DFT results

We ran RPBE on the orthorhombic CoVSi (100) surface in Pnma, No. 62 (8.8 Å film) and found that its computed band-gap energy is 0.00 eV. When the monoclinic Sn2Ni3Sb2 (001) surface in C2/m, No. 12 (15.1 Å film) is calculated with vdW-DF-cx, the computed band-gap energy is 0.00 eV. We ran GW (G0W0@PBE) on MgZnGe2O6 in R3 and found that its computed band-gap energy is 4.65 eV. We ran LDA on orthorhombic titanium orthosilicate (TiSiO4) in Cmmm, No. 65 and found that its computed band-gap energy is 1.00 eV. We ran GGA-PBEsol on MnP-type iridium monosilicide in Pnma, No. 62 and found that its computed band-gap energy is 0.00 eV. When a (10-10)-oriented film of vanadium monophosphide (VP) (about 8 Å thick, with S for the outermost P) is calculated with GGA-PBE, the computed band-gap energy is 0.00 eV. We ran HSE06@PBE on trigonal ordered AlP0.5As0.5 in P3m1, No. 156 and found that its computed band-gap energy is 2.38 eV. When the (110) facet of orthorhombic tantalum(V) oxide (Ta2O5) in Cmmm, No. 65 (3.7 Å film) is calculated with HSE06@PBE, the computed band-gap energy is 4.74 eV. Experimentally, Ta2O5 (phase not stated) has a band gap of 4.0 eV (n-type). We ran HSE03 on 1T-HfSe2 in P-3m1 and found that its computed band-gap energy is 0.75 eV. Experiment gives it a band gap of 1.1 eV. When a freestanding sheet of ε-gallium(II) telluride (2 layers) is calculated with HSE, the computed band-gap energy is 1.47 eV. Experiment gives GaTe (C2/m) a band gap of 1.67 eV (nanostructure, 4 layers, room-temperature photoluminescence peak). When the (100) surface of α-cristobalite SiO2 in P41212 (12.7 Å film) is calculated with optB86b-vdW, the computed band-gap energy is 2.18 eV. Experiment gives bulk SiO2 (quartz, P3121) a band gap of 9.0 eV (approximate). We ran GGA-PBEsol on the orthorhombic cupric sulfide (001) surface in Cmcm, No. 63 (21.9 Å film) and found that its computed band-gap energy is 0.00 eV.